Computed values

1. orthorhombic ordered Sn0.5Si0.5O2 (100) surface (Pmn21), 7.4 Å thin film: HSE06@PBE valence band maximum below the vacuum level 7.85 eV
2. orthorhombic PdNiGeSi (010) surface (Pmn21), 17.1 Å thin film: PET-OMat-S (machine-learned potential) surface formation energy 1.18 J/m2
3. IrO2 (P42/mnm), Hf substituting for Ir, 1 in 8: PET-OMat-S (machine-learned potential) energy of substitution -7.38 eV
4. tetragonal CdInGaSe4 (I-4): SevenNet-l3i5 (machine-learned potential) formation energy from the elements -0.61 eV atom⁻¹
5. rutile-type VF2 (001) surface, 4.9 Å thin film: PW91 highest spin moment of any atom 2.635 μB
6. ordered Ge0.5Si0.5P, sheet: PBE0@PBE valence band maximum below the vacuum level 6.49 eV
7. Mn3Co (Pm-3m): MEAM (force field) average volume per atom 11.9 Å³/atom
8. tetragonal double perovskite Sr2GaSbO6, neutral Sb vacancy defect (VSb), 40-atom cell, chemical potentials of the pure elements: PBEsol ΔEf 12.03 eV
9. orthorhombic MoGeSi (Pnma), neutral Ge antisite on the Mo site (GeMo), 24-site supercell: PBEsol mean outward relaxation of the nearest neighbours around the defect 0.068 Å, largest displacement magnitude among host-lattice atoms 0.197 Å
10. monoclinic CdZn2O3 (P21): PBEsol (remark: doubtful: it relaxed to a cell whose proportions differ from the given one's by over 8%) calculated electronic gap between occupied and empty levels 0.186 eV
11. monoclinic ordered GaAs0.75P0.25 (Cm), neutral Ga vacancy defect (VGa) (site 2 of 4), 32-atom cell, chemical potentials of the pure elements: PBEsol ΔEf 3.10 eV
12. orthorhombic SnO (Pmn21), sheet, 3L: PBE+D3(BJ) electron band mass 0.33 m_0
13. trigonal InAlPSb (11-20) surface (P3m1), 6.5 Å thin film: r2SCAN valence band maximum below the vacuum level 5.35 eV
14. monoclinic Si7C (Cm): r2SCAN mean Si–neighbor distance (4 nearest neighbors) 2.286 Å, mean C–neighbor distance (4 nearest neighbors) 2.026 Å
15. matlockite-type BaFCl (P4/nmm): PBE+D3 average volume per atom 23.7 Å³/atom [lab value: volume 23.25 Å³/atom (diffraction)]
16. moncheite (PtTe2): PBEsol (remark: doubtful: it includes the strain energy of another functional's geometry) formation energy from the elements -0.41 eV atom⁻¹ [lab value: formation enthalpy -14 kcal/mol (298 K)]
17. Hf3ZrS4Se4 (P3m1), sheet, 1 layer: PET-OMat-S (machine-learned potential) (remark: doubtful: it includes the strain energy of another functional's geometry) formation energy from the elements -1.46 eV atom⁻¹
18. tetragonal LaNi2P2 (100) surface (I4/mmm), 8.0 Å thin film: PET-OMat-S (machine-learned potential) surface formation energy 1.04 J/m2
19. La8O4SeS7 (P1): PBEsol average volume per atom 22.2 Å³/atom
20. alpha-As2Te3 (100) surface (C2/m), 13.9 Å thin film: BLYP (remark: doubtful: it includes the strain energy of another functional's geometry) surface formation energy -0.02 J/m2
21. orthorhombic MoOS (100) surface (Cmmm), 6.9 Å thin film: PBE E_vac − EF 4.91 eV
22. trigonal TiSnS3Se (P3m1), Zr at the Ti position (ZrTi) (next to 3 S and 3 Se), 1/6 substitution: r²SCAN+D3(BJ) energy of substitution -0.90 eV
23. wurtzite CdS (P63mc), (11-20) surface, 6.2 Å film: HSE06@PBE calculated direct gap Eg,dir 2.917 eV [lab value: bulk CdS (P63mc): band gap 2.4 eV (bulk)]
24. cubic GaSb (110) surface, 4.3 Å thin film: PET-OMat-S+D3(BJ) (machine-learned potential) surface formation energy 0.58 J/m2
25. tetragonal ordered Hf0.5Ti0.5O2 (100) surface (I-4m2), 7.8 Å thin film: PBE conduction band minimum below the vacuum level 3.89 eV
26. rhombohedral ordered In0.5Ga0.5As (R3m), neutral In antisite on the Ga site (InGa) (site 1 of 2), 32-atom cell, chemical potentials of the pure elements: PBE ΔEf 0.18 eV
27. trigonal TaMoS2Se2 (P3m1), neutral Ta vacancy defect (VTa), 24-atom cell, chemical potentials of the pure elements: PBE+D3(BJ) ΔEf 4.38 eV
28. TaNbP2O10 (P4mm): MACE-MPA-0 (machine-learned potential) average volume per atom 12.5 Å³/atom
29. monoclinic ordered Ga1.5Al0.5O3 (Cm), neutral Al antisite on the Ga site (AlGa) (site 1 of 3), 30-atom cell, chemical potentials of the pure elements: PBE ΔEf -2.92 eV
30. cubic Hf3N4 (I-43d), neutral Cu interstitial (Cu(i)), 28-atom cell, N-rich growth conditions: rSCAN (remark: doubtful: it includes the strain energy of another functional's geometry) ΔEf 2.69 eV
31. hexagonal NaBeSb (P63/mmc), neutral Sb vacancy defect (VSb), biaxially strained by -1.6% in the (0001) plane, supercell of 24 atoms, pure-element chemical potentials: MACE-MPA-0 (machine-learned potential) ΔEf 3.78 eV
32. FeSi-type CoGe (001) surface, 4.6 Å thin film: PBEsol (remark: doubtful: it includes the strain energy of another functional's geometry) surface formation energy 1.55 J/m2